Simulation summary

ZnCdMg₂S₄ (space group #121); DFT-HSE06; theoretical band gap 3.47 eV
MoV (space group #221), (111) surface plane; DFT-r2SCAN; surface energy σ 3.20 J/m^2
HfSc₂N₃ (space group #71); DFT-r2SCAN; density 7.53 g/cm^3; energy relative to competing phases -3 meV per atom; E_coh per atom 6.96 eV/atom; DOS(EF) 0.18 per eV per atom
OsLaSiH₂ (space group #194); DFT-PBEsol; cell volume per atom 13.4 Å3/atom
AlGeSe (space group #166); G₀W₀@r2SCAN (with r2SCAN's spin-orbit coupling added); theoretical Eg^dir (G0W0+SOC) 1.63 eV; theoretical offset of the smallest direct gap above the band gap in G0W0 with SOC 0.03 eV
HgPd₉Na₂ (space group #123), (001) surface plane; DFT-r2SCAN; surface energy σ 1.16 J/m^2
Pd₃LaSi (space group #74), (110) surface plane; DFT-r2SCAN; vacuum work function 3.98 eV
MnTaSb (space group #129); DFT-r2SCAN; mean surface energy of the equilibrium morphology 0.91 J/m^2; Wulff area fraction of the main facet family 48 %; flatness of the Wulff construction 2.25; elongation of the Wulff shape 1; nanoparticle formation energy (size 5 nm) 0.000 eV/atom
Cs2MgCdF6 (space group Fm-3m); r2SCAN+U, scaled to measurement; r2SCAN+U-derived photon energy of Mn(II) emission 2.18 eV
CuCa₅O₆ (space group #12); r2SCAN+U+rVV10; net magnetic moment μ 0.00 Bohr magnetons per atom
AlPt₅Zr (space group #12); DFT-PBEsol; formation enthalpy -0.95 eV/atom
Sn₅Pt₃Pb₄O₂₄ (space group #3), (201) surface plane; DFT-r2SCAN; IP 6.92 eV
AgY₈Sr₃F₃₂ (space group #8); r2SCAN0; cell volume per atom 13.0 Å3/atom
Ga₃Mn (space group #136), (212) surface plane; DFT-r2SCAN; surface energy σ 1.08 J/m^2
Al₂C (space group #194); DFT-r2SCAN; formation enthalpy -0.07 eV/atom
FeGa₇BAs₉O₃₆ (space group #5); r2SCAN+U (remark: the magnetic order is undecided); net magnetic moment μ 0.09 Bohr magnetons per atom
AlBa₂B₄O₉Cl (space group #102); DFT-r2SCAN; G 34 GPa; elastic modulus (E) 87 GPa
Ir₂W (space group #63); DFT-r2SCAN; smallest principal value of the plasma frequency tensor 3.91 eV; ωp (maximum over directions) 7.07 eV; resistivity × mean free path (ρλ) 9.1 10⁻¹⁶ Ω m²; minimum ρλ over the transport axes 5.9 10⁻¹⁶ Ω m²; ρ × λ (worst-case axis) 18.3 10⁻¹⁶ Ω m²; square root of the Fermi-surface average of v_F² 5.42 10⁵ m/s
Be₂AsBr (space group #122); r2SCAN+rVV10; formation enthalpy -0.43 eV/atom
V₁₅MgLi₁₂Na₃SiO₄₈ (space group #1), without spin polarization; DFT-r2SCAN; cell volume per atom 11.9 Å3/atom
Dy₂CF₂ (space group #166); r2SCAN+rVV10 (remark: 4f moments left out); net magnetic moment μ 0.00 Bohr magnetons per atom
AlTa₃C₂ (space group #194); r2SCAN+rVV10; net magnetic moment μ 0.00 Bohr magnetons per atom
Sn7Nb4O24 (space group P2/m); DFT-r2SCAN; net magnetic moment μ 0.00 Bohr magnetons per atom
PdRe₄V₂Ti₃ (space group #123), (110) surface plane; DFT-r2SCAN; surface energy σ 2.96 J/m^2
SnRuCoMn (space group #216); RPBE (remark: on (110)); E_pzc from RPBE -0.40 V; areal double-layer capacitance Cdl from DFT-RPBE 18.1 μF/cm²
Fe₂Mn₄V₅ (space group #139), (001) surface plane; DFT-r2SCAN; vacuum work function 3.97 eV
Sc₈Cs₆O₁₅ (space group #12); r2SCAN+rVV10; G 32 GPa; elastic modulus (E) 84 GPa
Cu₁₆La₇PbO₃₂ (space group #1); r2SCAN+U; density 6.75 g/cm^3; energy relative to competing phases 14 meV per atom
Be₃Sc₂C₃ (space group #193); DFT-r2SCAN; theoretical minimum direct energy gap 0.87 eV
Ag₃O (space group #162), (202̄1) surface plane; DFT-r2SCAN; surface energy σ 0.96 J/m^2
UCrO₄ (space group #60); r2SCAN+U; cell volume per atom 12.2 Å3/atom [expt.: volume 12.09 Å³/atom (diffraction)]
Bi₂Ba₃O₈ (space group #15), without spin polarization; DFT-r2SCAN; formation enthalpy -1.94 eV/atom